First-principles data

HSE06 predicts that CsAg3Te2 [C2/m] has a calculated electronic band gap of 1.1 eV. r2SCAN predicts that monoclinic chromium nickel antimonide (CrNi₁₅Sb₄) [No. 11] has a magnetic moment of 0.0 Bohr magnetons per atom. r²SCAN+rVV10 predicts that a (011̄5)-oriented rhombohedral InGe₆Te₈ surface [No. 148] has a surface energy σ of 0.2 J m⁻². r2SCAN predicts that Ti5Nb2O14 [P42/mnm] has a heat of formation of -3.2 eV atom⁻¹. r2SCAN gives 6H-SrIrO₃ a magnetic moment of 0.2 Bohr magnetons per atom. optB86b-vdW predicts that rhombohedral ordered InSe₀.₅S₀.₅ [No. 160] has a volume per atom of 28 A^3/atom. r²SCAN (on a learned potential's structures, which DFT didn't relax again where its forces were small, with any size correction from that potential's own relaxations) gives tetragonal LaVO₄ an interstitial Cu migration barrier along the lowest-energy path of 0.124 eV. an optimally tuned hybrid with spin-orbit coupling gives CaLa2S4 [I-42d] a calculated electronic band gap of 3.4 eV. In the lab, CaLa2S4 (Th3P4 type, I-43d) shows a band gap of 2.7 eV (powder). r²SCAN+rVV10 predicts that monoclinic CsBiSiS₄ [No. 14] has a heat of formation of -1.0 eV atom⁻¹. r2SCAN gives orthorhombic iron indium germanide (Fe₅In₃Ge₂) [No. 63] a heat of formation of 0.1 eV atom⁻¹. r²SCAN+rVV10 gives tetragonal intermetallic CaZnBi₂ [No. 129] a magnetic moment of 0.0 Bohr magnetons per atom. LDA predicts that Li2ZrN2 [P-3m1] (elements: metals) has an energy cost of the most favourable interchange of two atoms of different species of 2.99 eV. an optimally tuned hybrid with spin-orbit coupling predicts that orthorhombic indium gallium sulfide (InGaS₃) [No. 36] has a calculated electronic band gap of 3.1 eV. In experiments on InGaS3 (P61), the band gap is 2.73 eV (imaging spectroscopic ellipsometry). r2SCAN predicts that a (101̄2)-oriented trigonal KP₃O₈ surface [No. 147] has a surface energy σ of 0.5 J m⁻². HSE06+D3 predicts that CsSmCdTe3 [Cmcm] has a heat of formation of -1.3 eV atom⁻¹. r²SCAN+rVV10 predicts that trigonal SnB₂O₃F₂ [No. 157] has a magnetic moment of 0.0 Bohr magnetons per atom. RPBE predicts that the (130) surface plane of orthorhombic indium telluride (InTe₂) [No. 63] (remark: relaxed again to a volume 9% larger than its try's) has a hydrogen adsorption energy calculated with the RPBE functional of 0.43 eV, a RPBE Ead(OH) of 0.69 eV and a ΔE_H* − ΔE_OH* from RPBE of -0.26 eV. r2SCAN predicts that orthorhombic lanthanum nickel silicide (LaNi₅Si₂) [No. 71] has a magnetic moment of 0.0 Bohr magnetons per atom. r2SCAN gives a (0001)-oriented ilmenite-type LiAsO₃ surface [No. 148] an electron affinity χ from a semilocal functional of 1.94 eV and an ionization potential (semilocal DFT) of 6.70 eV. vdW-DF3-opt2 gives the (011) surface plane of orthorhombic yttrium aluminum carbide (YAlC) [No. 63] a surface energy σ of 1.5 J m⁻². r²SCAN+rVV10 gives rhombohedral Hg₃(BO₃)₂ [No. 167] a magnetic moment of 0.0 Bohr magnetons per atom. r²SCAN+rVV10 gives orthorhombic calcium thulium indium selenide (Ca₂TmInSe₅) [No. 36] a volume per atom of 25 A^3/atom. HSE06 predicts that rhombohedral copper iridium fluoride (CuIrF₆) [No. 148] has a calculated min. direct gap of 2.08 eV and a calculated electronic band gap Eg with SOC included of 1.99 eV. the study of doping limits (r²SCAN+rVV10, against HSE06's band edges) gives monoclinic C₄O₂N₁₀ [No. 14] an upper limit of the Fermi level under n-type doping, measured down from the CBM of 1.61 eV.